{"compound": "L12 Ni3Sn", "space_group": "Pm-3m", "system": "+1.2% uniaxial strain along [001]", "method": "HSE06", "calculated electronic band gap [eV]": 0.00, "experiment": "unstrained Ni3Sn (P63/mmc): band gap 0 eV (metallic, no gap)"}
{"compound": "orthorhombic Hf3NiO", "space_group": "Cmcm", "system": "on the lattice of Hf3NiN", "method": "HSE06", "calculated electronic band gap [eV]": 0.00}
{"compound": "orthorhombic Ca2Ga2O5", "space_group": "Ima2", "method": "GW (G₀W₀@HSE06)", "calculated electronic band gap [eV]": 4.83}
{"compound": "tetragonal V5Al4", "space_group": "I4/mmm", "system": "+1% biaxial strain in the (110) plane, other dimensions held", "method": "GGA-PBEsol", "calculated electronic band gap [eV]": 0.00}
{"compound": "MgC2", "space_group": "P42/mnm", "system": "-1.5% biaxial strain in the (100) plane", "method": "rSCAN", "calculated electronic band gap [eV]": 2.83}
{"compound": "cubic Pb2NbIrO6", "space_group": "Fm-3m", "method": "LDA", "calculated electronic band gap [eV]": 0.62}
{"compound": "ErZrBi", "space_group": "P4/nmm", "method": "HSE06", "calculated electronic band gap [eV]": 0.00}
{"compound": "tetragonal Mg2CdZn2Se5", "space_group": "I-4m2", "system": "+2.4% uniaxial strain along [100]", "method": "r2SCANh", "calculated electronic band gap [eV]": 2.59}
{"compound": "KSbTe2", "space_group": "R3m", "method": "HSE06", "calculated electronic band gap [eV]": 1.03}
{"compound": "orthorhombic WCrNi6", "space_group": "Pmm2", "system": "+2% uniaxial strain along [010]", "method": "vdW-DF2", "calculated electronic band gap [eV]": 0.00}
{"compound": "tetragonal RbAgC2", "space_group": "P4_2/mmc", "system": "on the lattice of CsAgC2", "method": "GGA-PBEsol", "calculated electronic band gap [eV]": 2.62}
{"compound": "Fe4Se5", "space_group": "Cmcm", "method": "HSE06", "remark": "not the ground state", "calculated electronic band gap [eV]": 0.00}
{"compound": "orthorhombic HfTi4N5", "space_group": "Immm", "system": "-0.5% uniaxial strain along [010]", "method": "GGA-PBEsol", "calculated electronic band gap [eV]": 0.00}
{"compound": "TiSi", "space_group": "Pm-3m", "method": "HSE06", "calculated electronic band gap [eV]": 0.00, "experiment": "TiSi (Pnma): band gap 0 eV (metallic, no gap)"}
{"compound": "monoclinic C6H6N2O4Se", "space_group": "Cc", "system": "on the lattice of C6H6N2O4S", "method": "HSE06+D3", "calculated electronic band gap [eV]": 3.82}
{"compound": "monoclinic HfZrTi2Se2Te6", "space_group": "Pm", "method": "sX-LDA", "calculated electronic band gap [eV]": 0.00}